A (001) slab of AlLiO2 (P41212, tetragonal) (9.4 Å slab) was studied in PBE+D3, where its ionization energy equals 6.42 eV.
Neutral antisite Se on the Ge sublattice (site 2 of 4) in Ge4SSe2Te (R3m, rhombohedral) (32-atom supercell, referenced to the pure elements) was studied in GGA-PBE, where its formation energy equals 1.31 eV.
Within GGA-PBEsol, wurtzite AsIn (P63mc, hexagonal) is found to have a volume of 28.2 Å³/atom. As measured, AsIn (F-43m) has a volume of 27.79 Å³/atom (diffraction).
Ge2SeTe (Pmc21) was studied in rev-vdW-DF2, where its hole mass (harmonic mean over directions) equals 0.284 m_e.
Within GGA-PBE, a neutral vacancy on the N sublattice (next to 4 Nb and 2 V) in N3Nb2V (Pmn21, orthorhombic) (24 atoms per supercell) is found to have a mean outward shift of the defect site's first shell of neighbours of 0.023 Å and a largest shift of a host atom of 0.078 Å.
Within GGA-PBEsol, a (111) slab of Ti (Fm-3m, cubic) (14.2 Å slab) is found to have a density of states within about 0.2 eV of the Fermi level of 1.892 states/eV per atom.
An atomically thin sheet of BiSbSnTe4 (R3m, rhombohedral) (2 monolayers) was studied in HSE03, where its calculated band gap equals 0.60 eV.
Pt4GeSi (C2/m) was studied in vdW-DF-C09, where its density of states within about 0.4 eV of the Fermi level equals 0.261 states/eV per atom.
Within PET-OMat-S (machine-learned potential), Co3Ni2Pt3 (R3m, rhombohedral) is found to have an elastic constant C44 of 68.33 GPa.
An atomically thin sheet of Ga4SSeTe2 (Pm, monoclinic) (layer number N = 1) was studied in PBE+D3(BJ) (remark: doubtful), where its electron affinity equals 4.10 eV.
Within revPBE, a neutral vacancy on the O sublattice in a sheet of HLiO (24 atoms per supercell) (remark: doubtful) is found to have an electron affinity of 1.60 eV.
Within GGA-PBE, SnPbGe2 (P3m1) is found to have a lattice constant a of 4.448 Å, a lattice constant c of 7.322 Å, a density of 6.236 g/cm³, a mean distance to the nearest neighbour of 2.716 Å and a shortest distance between two atoms of 2.704 Å.
An atomically thin sheet of ordered WTe1.5S0.5 (Cm, monoclinic) (2 monolayers) was studied in rev-vdW-DF2 (remark: doubtful), where its ionization energy equals 4.98 eV.
A (100) slab of anti-Ruddlesden–Popper As2Ca4O (I4/mmm, tetragonal) (4.5 Å slab) was studied in GGA-PBEsol, where its electron affinity equals 2.15 eV.
An Al dopant on a Zn site (next to 1 S and 3 Se) in ordered ZnS0.5Se0.5 (P3m1, trigonal) (substitution level 1/18) was studied in r²SCAN (remark: doubtful), where its net spin moment of the cell equals 0.498 μB and its largest spin moment on one atom equals 0.024 μB.
Within r²SCAN, C1b MnPtSb is found to have a density of states within about 0.4 eV of the Fermi level of 0.310 states/eV per atom and a largest spin moment on one atom of 4.122 μB. Measurements on it find an ordered moment of 4.02 μB (for Mn, XMCD sum rules).
Ge substituting for B in CdB2ZrO6 (R-3) (1 in 8) was studied in PBE0@PBE, where its calculated widest gap near the Fermi level equals 2.570 eV, its calculated gap between filled and empty levels equals 2.332 eV, its net spin moment of the cell equals 1 μB and its largest spin moment on one atom equals 0.213 μB.
A (110) slab of GaLiS2 (I-42d, tetragonal) (4.0 Å slab) was studied in GGA-PBE, where its mean distance to the nearest neighbour equals 2.356 Å, its distance between the film's outermost nuclei equals 2.292 Å and its shortest distance between two atoms equals 2.328 Å.
A (100) slab of GeNiPtSi (Pmn21, orthorhombic) (5.2 Å slab) was studied in GGA-PBEsol, where its surface energy equals 1.61 J/m2.
MoRu (P-6m2, hexagonal) was studied in GGA-PBE, where its lattice constant a equals 2.767 Å and its lattice constant c equals 4.445 Å.
Si substituting for C in TaWC (P3m1) (1 in 9) was studied in GGA-PBEsol, where its density of states within about 0.4 eV of the Fermi level equals 0.354 states/eV per atom.
A (11-20) slab of Al3NP2 (P3m1, trigonal) (3.6 Å slab) was studied in GGA-PBEsol, where its surface energy equals 0.47 J/m2.
An atomically thin sheet of GaInSSe (R3m, rhombohedral) (3 monolayers) was studied in PBE+D3(BJ) (remark: doubtful), where its ionization energy equals 6.13 eV.
Within PBE+D3(BJ), an Al dopant on a Zn site (site 2 of 4) in MgO3Zn2 (Cm, monoclinic) (substitution level 1/12) (remark: doubtful: it includes the strain energy of another functional's geometry) is found to have a substitution energy of -2.83 eV.